DFT results

LaAu [Cmcm], at 1 GPa by PBEsol -> density of electronic states g(E) within roughly 0.2 eV on either side of the Fermi level 0.715 states/eV per atom, Fermi-surface average of vF 4.449 10⁵ m/s
Ge5HfN8 [Pm] by PBE -> modulus of rigidity (Hill average) 53.91 GPa, Young's modulus (Voigt–Reuss–Hill average) 144.6 GPa
C15 NaPt2 [Fd-3m], under 2.5 GPa by PBEsol -> atomic volume 17.1 Å^3/atom [experiment: NaPt2 (Fd-3m) at ambient pressure: volume 17.45 Å³/atom (diffraction)]
rhombohedral TaNb2WCo8 [R3m], magnetic ordering: ferromagnetic by PBE -> net magnetization 0.21 Bohr magnetons per atom
orthorhombic HfTi2GeO8 [Pmm2] by GW (G0W0 from PBE) -> computed E_gap 3.89 eV
triclinic ordered BeI1.25Br0.75 [P1], under 1 GPa by LDA (remark: doubtful) -> hole effective mass (harmonic mean over directions) 2.224 m_0
ordered Hf0.8Zr0.2S2, nanosheet by LDA -> lattice constant a 3.574 Å, unit-cell parameter b 30.92 Å, mean nearest-neighbour distance 2.511 Å, vertical height h between the lowest and highest atoms 2.889 Å, smallest first-neighbour distance of zirconium 2.525 Å, longest Zr bond length in the first coordination shell 2.531 Å
orthorhombic PtSi, shear strain of +4.5% between the [001] and [100] directions by PBE -> density of electronic states g(E) within roughly 0.2 eV on either side of the Fermi level 0.237 states/eV per atom, energy difference ΔE with respect to the unstrained lattice 8.724 meV per atom, τ 4.049 GPa
ordered InTe0.25Se0.25S0.5, nanosheet, in-plane uniaxial ε = -2%, ⊥ shortest lattice translation by PBEsol (remark: doubtful) -> ionization potential 5.88 eV
rhombohedral ordered In0.5Ga0.5AlO3 [R3] by MACE-MPA-0 (machine-learned potential) -> formation energy per atom -2.46 eV/atom
orthorhombic ordered Sn0.2Si0.3Ge0.5 [Imm2] by LDA -> modulus of rigidity (Hill average) 51.01 GPa, Young's modulus (Voigt–Reuss–Hill average) 123.9 GPa, Poisson's ratio from the Hill-averaged bulk and shear moduli 0.214, empirical Vickers hardness estimate 7.702 GPa, polycrystalline longitudinal sound velocity 5.322 km/s
trigonal ordered In0.5Ga0.5P0.5Sb0.5 [P3m1], under biaxial strain of +0.8% in the (0001) plane by WC -> density of electronic states g(E) within roughly 0.2 eV on either side of the Fermi level 0.161 states/eV per atom, Fermi-surface average of vF 3.410 10⁵ m/s
trigonal Hf3S2Se3Te [P3m1], under biaxial strain of +1.2% in the (0001) plane by r²SCAN+D3(BJ) -> atomic volume 25.4 Å^3/atom
Mg3SeTe2 [P3m1] by PBEsol -> lowest zone-centre optic mode frequency (negative when imaginary) 32.18 cm-1, direction-averaged optical dielectric constant 5.385, isotropically averaged refractive index n(λ → ∞) 2.321
trigonal TiVCrN3 [P3m1], at the lattice parameters of TiVMoN3 by PBE -> computed E_gap 0.00 eV
tetragonal La2MnScO6 [P4/mmm], under 3 GPa by PBE -> density of electronic states g(E) within roughly 0.2 eV on either side of the Fermi level 0.132 states/eV per atom, spin polarisation near the Fermi level -16.24 %
monoclinic ordered Mg0.5Zn0.5O [Cm] by HSE06 -> computed E_gap 3.50 eV [experiment: Mg0.5Zn0.5O (alloy): band gap 4.5 eV (film, metastable solid solution)]
tetragonal Ir2ZnB2 [I4/mmm], under biaxial strain of -1.2% in the (001) plane by PBE -> lattice constant a 2.953 Å, lattice parameter c 12.89 Å, calculated density 13.93 g/cc, mean nearest-neighbour distance 2.229 Å, smallest first-neighbour distance of iridium 2.151 Å, longest Ir bond length in the first coordination shell 2.151 Å [experiment: unstrained Ir2ZnB2 (I4/mmm): a = 2.963, c = 12.621 Å (diffraction)]
trigonal GeBi3SbTe7 [P3m1], (0001) biaxial strain, ε∥ = -2.25%, ε⊥ = 0 by LDA -> hole effective mass (harmonic mean over directions) 0.051 m_0
tetragonal ScPb2SbO6 [P4/mmm], under biaxial strain of +2.4% in the (100) plane by r²SCAN+rVV10 -> hole effective mass (harmonic mean over directions) 0.612 m_0, energy difference ΔE with respect to the unstrained lattice 13.93 meV per atom, mean biaxial stress (tension positive) 6.750 GPa
cubic Li2RhGa [F-43m] by PBEsol (remark: without LO-TO splitting) -> top zone-centre optical mode 442 cm-1
RbBr2F [P4/mmm] by PET-MAD-S 1.6 (machine-learned potential) -> formation energy per atom -1.59 eV/atom
Cr6RuRhN2 [P4/mmm] by PBE -> formation energy per atom -0.21 eV/atom
tetragonal MoPb2 [I4/mmm] by PBE -> lowest zone-centre optic mode frequency (negative when imaginary) 87.76 cm-1
rhombohedral RbBe2BO3F2 [R32] by GW (G0W0 from PBE) -> computed Eg (direct) 8.841 eV [experiment: optical gap 8.18 eV (UV absorption edge)]
Cs3NbAl2C3 [P-62m], +4.5% shear strain between [1-100] and [11-20] by PBE -> energy difference ΔE with respect to the unstrained lattice 4.183 meV per atom, τ 1.439 GPa
rhombohedral YAl2GaO6 [R3] by PBEsol -> atomic volume 10.0 Å^3/atom
hexagonal BN by GFN1-xTB (tight binding) -> stiffness matrix element C33 10.64 GPa, stiffness matrix element C44 0.71 GPa, Poisson's ratio from the Hill-averaged bulk and shear moduli 0.240 [experiment: C33 27 GPa (hexagonal layered, inelastic x-ray scattering), C44 7.7 GPa (hexagonal layered, inelastic x-ray scattering), Poisson's ratio 0.2 (hexagonal (h-BN))]
Si6CGe5 [P3m1] by GFN1-xTB (tight binding) -> atomic volume 20.9 Å^3/atom
Pt2GeSi [P21/m], +3% biaxial strain in the (010) plane by PBEsol -> atomic volume 15.9 Å^3/atom
hexagonal MnAu3B2C2 [P-6m2], at the lattice parameters of MnRh3B2C2 by PBE -> net magnetization 0.16 Bohr magnetons per atom
tetragonal TaSbO5 [I4mm] by PET-OMat-S+D3(BJ) (machine-learned potential) -> lowest zone-centre optic mode frequency (negative when imaginary) -152.7 cm-1